Simulation summary

Calculations on Mo3Ta (#225) with PBEsol yield an atomic volume of 15.8 A^3/atom.
With r²SCAN, we obtain for Cu2C2N2SeS (#156) (superlattice, 1/1 stacking) a formation energy of 0.15 eV per atom.
With HSE06, we obtain for InAlGa2PAs3 (#25) (superlattice, 2/2 stacking) a conduction-band effective mass of 0.09 m₀.
Calculations on TiHfCa2Sb4 (#10) (superlattice, 1/1 stacking) with vdW-DF (remark: doubtful: it includes the strain energy of another functional's geometry) yield a formation energy of -0.71 eV per atom.
Calculations on Zr2Ti2IrCu (Pmm2) (2 + 2 superlattice) with HISS yield a calculated Eg of 0.00 eV.
Calculations on CoPd3 (I4/mmm) with r²SCAN yield a formation energy of 0.00 eV per atom.
Experimentally, V2AlC (P63/mmc) has a formation enthalpy of -188 kJ/mol (give or take 0.037, at 298 K, from a reaction's equilibrium temperature). Calculations on vanadium aluminium carbide MAX phase (#194) with PBEsol yield a formation energy of -0.58 eV per atom.
With SevenNet-l3i5 (machine-learned potential), we obtain for In4CoFe3 (#123) a formation energy of 0.26 eV per atom.
With PBEsol, we obtain for Cu2Ni3Co3 (#31) (superlattice, 2/2 stacking) a density of states N(E) averaged over approximately EF ± 0.4 eV of 1.148 states/eV per atom, a DOS spin polarization near EF of -65.36 % and a max. atomic spin moment ms of 1.647 μ_B.
Calculations on NiCuU2P4 (#115) (superlattice, 1/1 stacking) with HSE06 (remark: doubtful: it includes the strain energy of another functional's geometry) yield a formation energy of -1.01 eV per atom.
With AM05, we obtain for Zr3Au2In (P4/mmm) a density of states N(E) averaged over approximately EF ± 0.4 eV of 0.910 states/eV per atom.
In the lab, MoN (P63mc) shows a volume of 10.01 Å³/atom (diffraction). With r²SCAN, we obtain for WC-type molybdenum mononitride (#187) an atomic volume of 10.1 A^3/atom.
Calculations on Sn3Pb3SeSTe4 (Pm) (1 + 1 superlattice) with HSE06 yield an atomic volume of 31.7 A^3/atom.
Calculations on Ag2PdSe (#63) with SCAN+rVV10 (remark: doubtful: it includes the strain energy of another functional's geometry) yield a formation energy of -0.13 eV per atom.
With PET-OMat-S (machine-learned potential), we obtain for Rh2PtTi4 (R-3m) an atomic volume of 16.4 A^3/atom.
Calculations on ZrHfSc2N4 (#123) (superlattice, 1/1 stacking) with r²SCAN+rVV10 yield a calculated Eg of 0.00 eV.
Calculations on CuPrO3 (#167) with MS-PBEl yield a density of states N(E) averaged over approximately EF ± 0.4 eV of 0.879 states/eV per atom, a DOS spin polarization near EF of 66.82 % and a max. atomic spin moment ms of 1.645 μ_B.
Calculations on Co4TiZr (#216) with HSE06 yield a calculated Eg of 0.00 eV.
Experiment gives CdSe (P63mc) a volume of 28.05 Å³/atom (diffraction). With CHGNet 0.3.0 (machine-learned potential), we obtain for zinc-blende CdSe (F-43m) an atomic volume of 29.9 A^3/atom.
Calculations on SnTi3 (#223) with HSE06 yield a formation energy of -0.28 eV per atom.
Calculations on Al3Rh2Ir (#123) with r²SCAN+SOC yield a calculated Eg of 0.00 eV.
With LDA, we obtain for NiCoPdPt3Ge6 (#6) (remark: doubtful: it includes the strain energy of another functional's geometry) a formation energy of -0.35 eV per atom.
Calculations on NbTaS4 (#164) (superlattice, 1/1 stacking) with r²SCAN+D3(BJ) yield a formation energy of -1.26 eV per atom.
With optB88-vdW, we obtain for LuY (#187) (superlattice, 1/1 stacking) a density of states N(E) averaged over approximately EF ± 0.4 eV of 1.637 states/eV per atom.
Calculations on BaCaHg2Ge2 (P-6m2) (2 + 2 superlattice) with PBEsol (remark: doubtful) yield a density of states N(E) averaged over approximately EF ± 0.4 eV of 0.288 states/eV per atom.
Calculations on LaCo2BC (I4mm) with HSE12 yield a density of states N(E) averaged over approximately EF ± 0.4 eV of 0.229 states/eV per atom.
Calculations on ZnMg3Se2Te2 (#25) with HSE06 yield a lattice parameter a of 4.325 Å, a b of 8.724 Å, a cell length c of 6.128 Å, a D_calc of 3.960 g/cm3, an avg. NN distance rNN of 2.597 Å and an average distance between Se and its 4 nearest neighbours of 2.587 Å.
With r²SCAN+SOC, we obtain for Cu3SrSi (#129) a calculated Eg of 0.00 eV.
Experiment gives GaSb (P63mc) a band gap of 0.84 eV (nanostructure, monochromated valence EELS onset). Calculations on wurtzite GaSb (P63mc) with HSE06 yield a calculated Eg of 0.72 eV.
With MS-B86bl, we obtain for Zr2Mg (#166) (remark: doubtful: it includes the strain energy of another functional's geometry) a formation energy of 0.03 eV per atom.
With HSE06, we obtain for IrRu2Hf3 (#123) a formation energy of -1.00 eV per atom.
With PET-OMat-S+D3(BJ) (machine-learned potential), we obtain for a sheet of MgCaSbI (two monolayers in the same orientation, iodine above antimony) a bilayer binding energy of 0.207 J/m2.